First-principles data

Formula; Space group; Method; Average volume per atom [A^3/atom]; experiment
SiTaTe; P4/nmm, tetragonal; r2SCAN+D4; 21.2; -
Be2Ga2O5; Ima2, orthorhombic; r²SCAN; 8.7; -
I8Rb2Sn4Te; I4/m, tetragonal; HSEsol; 40.6; -
rutile manganese difluoride; P4_2/mnm, tetragonal; r²SCAN; 13.0; volume 13.11 Å³/atom (diffraction)
magnesium iodide (MgI2); Ibam, orthorhombic; HSE06+D3; 37.5; MgI2 (P-3m1): volume 34.18 Å³/atom (150 K, diffraction)
BiGa4Sb3; P-43m, cubic; r²SCAN; 29.6; -
CdF6HgRb; F-43m, cubic; r²SCAN; 18.2; -
GaO2Tl; P2_12_12_1, orthorhombic; r2SCAN+rVV10; 15.6; -
HNa3Te; P6_3/mmc, hexagonal; r²SCAN; 21.2; -
stannous tungstate (SnWO4); P2_1/c, monoclinic; r²SCAN; 11.6; SnWO4 (Pnna): volume 13.65 Å³/atom (diffraction)
plutonium trioxide (PuO3); C2/c, monoclinic; r²SCAN; 16.8; -
AgCu2Se4V; P-42m, tetragonal; r²SCAN; 23.9; -
In3Se2; R-3m, rhombohedral; r2SCAN+rVV10; 26.4; -
Cs6InO3; C2/m, monoclinic; r2SCAN+rVV10; 54.7; -
BBe7FeGa; R-3m, rhombohedral; GGA-PBEsol; 8.5; -
Pt3Te4; P-3m1, trigonal; r2SCAN+rVV10; 24.7; Pt3Te4 (R-3m): volume 23.21 Å³/atom (diffraction)
Al2C2Sm; P6_3/mmc, hexagonal; r²SCAN; 13.4; -
AgAsCa2Ni2O12V2; P2_1/c, monoclinic; r2SCAN+U; 12.5; -
Na2NbO4Ta; P-6m2, hexagonal; r²SCAN; 10.8; -
CsY2Ag3Te5; Cmcm; r²SCAN; 31.7; -
HfLi2MgN8Y2Zr3; Cm, monoclinic; r²SCAN; 11.9; -
GaPtSe3; P-3m1, trigonal; r2SCAN+rVV10; 22.8; -
CuMoNbO6; Cm, monoclinic; r²SCAN; 12.1; -
F7MoNO; R3m, rhombohedral; r2SCAN+rVV10; 13.1; -
thorium monotelluride (ThTe); Fm-3m, cubic; r2SCAN+rVV10; 31.2; ThTe (Pm-3m): volume 28.27 Å³/atom (diffraction)
Y2Cu3Zn8Ga6; R-3m; GGA-PBEsol; 15.2; -
NPt2Zr4; Fd-3m, cubic; r²SCAN; 17.5; -
Cu2BeGeS4; I-42m; HSE; 17.3; -
C2LiMgO3Ti2V; R3m, rhombohedral; r²SCAN; 9.4; -
CuSSe; P2_13, cubic; r2SCAN+rVV10; 17.4; -
HfNb5Mo6; P4/mmm; r²SCAN; 17.0; -
BBeCo; Cmcm, orthorhombic; GGA-PBEsol; 7.6; -